| formula | symmetry | case | theory | mean atomic volume [Å³ per atom] | expt. |
|---|---|---|---|---|---|
| TiMo2S3Se3 | Cm | - | HSE06+D3(BJ) | 18.1 | - |
| YCo5 | P6/mmm | +1.5% uniaxial strain along [11-20] | PET-OMat-S (machine-learned potential) | 13.8 | unstrained YCo5 (P6/mmm): volume = 14.06 Å³/atom (diffraction) |
| Ba2BiTaO6 | Amm2 | - | MACE-MPA-0+D3(BJ) (machine-learned potential) | 16.8 | - |
| ordered Sn0.25Ge0.75Se0.75Te0.25 | Amm2 | - | PBEsol | 24.0 | - |
| BiP | R3m | at 0.5 GPa | r²SCAN | 25.8 | - |
| Co2Mn | I4/mcm | - | PBEsol | 10.8 | - |
| Mg4BC | P3m1 | - | PET-OMat-S (machine-learned potential) | 14.9 | - |
| CuGe4 | P3121 | - | BEEF-vdW | 18.9 | - |
| Y2Co6Al3B | P-6m2 | - | PBEsol | 13.4 | - |
| Ag3VO4 | I-42m | - | r2SCAN+rVV10 | 14.9 | Ag3VO4 (C2/c): volume = 14.58 Å³/atom (100 K, diffraction) |
| ordered SnS0.2Se0.6Te0.2 | I4mm | -2% uniaxial deformation along [001] | PBEsol | 26.5 | - |
| LiGe2 | R-3m | +3% uniaxial deformation along [0001] | PBEsol | 19.4 | - |
| C14H18Au2Cl4N2 | C2/m | biaxially strained by +1.5% in the (001) plane | PET-OMat-S+D3(BJ) (machine-learned potential) | 11.5 | unstrained C14H18Au2Cl4N2 (C2/m): volume = 11.88 Å³/atom (298 K, diffraction) |
| CsLiWO4 | I-4 | - | HSE06 | 22.3 | - |
| C10H16N4O4 | P21/c | at 3 GPa | optPBE-vdW | 8.4 | C10H16N4O4 (P21/c) at ambient pressure: volume = 9.65 Å³/atom (diffraction) |
| Sc2Ti2BiSb | I4mm | - | LDA | 20.4 | - |